DFT results

Within DFT (r2SCAN), B2 CuZn (remark: without LO-TO splitting) is found to have a highest optical phonon frequency at Γ of 206 cm^-1.
Within SevenNet-0 (machine-learned potential), HfSnSi$_{2}$O$_{8}$ [I$\bar{4}$, #82] is found to have a lowest zone-center optical phonon frequency (negative if imaginary) of 147.0 cm^-1.
erbium niobate [I4̄m2, no. 119] was studied in SevenNet-l3i5 (machine-learned potential), where its lowest zone-center optical phonon frequency (negative if imaginary) equals -152.3 cm^-1.
Cd$_{2}$ZnS$_{3}$ [C2, #5] was studied in Stillinger-Weber (force field), where its cell volume per atom equals 23.1 Å^3/atom.
Within MACE-MPA-0 (machine-learned potential), TaSiC$_{2}$ [Pm, #6] is found to have a bulk modulus B$_{0}$ of 170 GPa.
Within DFT-PBEsol, δ-MoN [P63mc] (+1.5% biaxial strain in the (0001) plane, other dimensions held) is found to have a density of electronic states g(E) within roughly 0.4 eV on either side of the Fermi level of 0.397 states/eV per atom, a ΔE vs. the undeformed cell of 9.630 meV per atom and a mean in-plane stress (negative in compression) of 11.02 GPa.
GeO$_{2}$ [I4/m, #87] was studied in PBE+D3(BJ), where its enthalpy of formation equals -1.63 eV per atom. Experimentally, GeO2 (phase not stated) has a formation enthalpy of -1.85 eV/atom.
Within PBE+D3(BJ), ZrPtS$_{4}$ [P2/c, #13] is found to have a length of lattice vector a of 5.682 Å, a b-axis length of 6.883 Å, a lattice parameter c of 6.161 Å, a mass per unit volume of 5.716 g cm⁻³, an average distance from each atom to its closest neighbor of 2.440 Å and a lattice parameter β (conventional cell) of 91.61 degrees.
Within DFT (LDA), In5ScN6 [P31m] (remark: doubtful) is found to have a hole effective mass (harmonic mean over directions) of 0.385 m_0.
AuCuHg$_{2}$Si$_{2}$ [F222, #22] (at 10 GPa) was studied in DFT-PBEsol, where its length of lattice vector a equals 5.172 Å, its b-axis length equals 8.112 Å, its lattice parameter c equals 9.328 Å, its mass per unit volume equals 12.19 g cm⁻³, its average distance from each atom to its closest neighbor equals 2.609 Å and its minimum distance from Au to its nearest neighbors equals 2.586 Å.
Within DFT-PBEsol, alpha-Mn$_{3}$O$_{4}$ (under biaxial strain of +1% in the (100) plane) (remark: not the ground state) is found to have a cell volume per atom of 11.2 Å^3/atom. In the lab, unstrained Mn3O4 (I41/amd) shows a volume of 11.22 Å³/atom (diffraction).
Within DFT (LDA), graphite (C) [P6$_{3}$/mmc, #194] (+1% (0001) biaxial strain, out-of-plane dimension fixed) is found to have a lowest zone-center optical phonon frequency (negative if imaginary) of 44.60 cm^-1.